DFT results

| formula | symmetry | system | method | remark | result | measured |
|---|---|---|---|---|---|---|
| orthorhombic RuRhAl | Cmcm | - | DFT (LDA) | - | V/N 13 Å³/atom | - |
| trigonal GeSnS₃Te | P3m1 | - | r²SCAN+D3(BJ) | - | ΔEf -0.2 eV atom⁻¹ | - |
| chalcopyrite zinc germanium phosphide | - | - | PBEsol+D3(BJ) | - | V/N 20 Å³/atom | volume = 20.05 Å³/atom (diffraction) |
| cubic Sc₆Ga₂N | Fm3̄m | - | DFT (PBEsol) | - | DOS near EF (about ±0.2 eV) 0.817 states/eV per atom; GH 58.80 GPa; Hill Young's modulus EH 143.5 GPa; single-crystal elastic constant C11 148.4 GPa; single-crystal elastic constant C12 54.05 GPa; single-crystal elastic constant C44 68.10 GPa | - |
| MgBi2O6 | P42/mnm | +2% uniaxial strain along [001] | DFT (r2SCAN) | - | mean ε_trans -0.667 % | - |
| BaHfAs2O8 | P-3 | - | rMS-RPBEl | - | V/N 17 Å³/atom | - |
| brookite TiO2 | Pbca | -0.8% uniaxial strain along [001] | r²SCAN+D3(BJ)-ATM | - | total energy per atom referenced to zero strain 0.477 meV/atom; uniaxial stress σ (positive in tension) -1.792 GPa | - |
| rhombohedral Ga₄AlP₃As₂ | R3m | biaxial ε∥ = -1.5%, (101̄0) plane | DFT (r2SCAN) | - | lowest Γ-point phonon frequency excluding acoustic modes (imaginary reported as negative) 48.91 cm-1; mean electronic dielectric constant ε∞ 9.480; static refractive index n(0) averaged over directions 3.079 | - |
| MgCdSSe | P3m1 | -1% biaxial strain in the (0001) plane | DD-PBE0 | - | theoretical band gap 2.5 eV | - |
| rhombohedral indium monosulfide (InS) | R3̄m | [112̄0]–[0001] shear strain: +3% | DFT (LDA) | without LO-TO splitting | highest-frequency Γ mode without LO–TO splitting 301 cm-1 | unstrained InS (Pnnm): highest zone-centre phonon = 317.6 cm⁻¹ (single crystal, 300 K, Raman scattering) |
| CaPdBr5 | C2/c | - | hybrid DFT (HSE06) | - | DOS near EF (about ±0.4 eV) 0.096 states/eV per atom | - |
| monoclinic TiTa₂VC₂ | Pm | - | rev-vdW-DF2 | - | theoretical band gap 0.0 eV | - |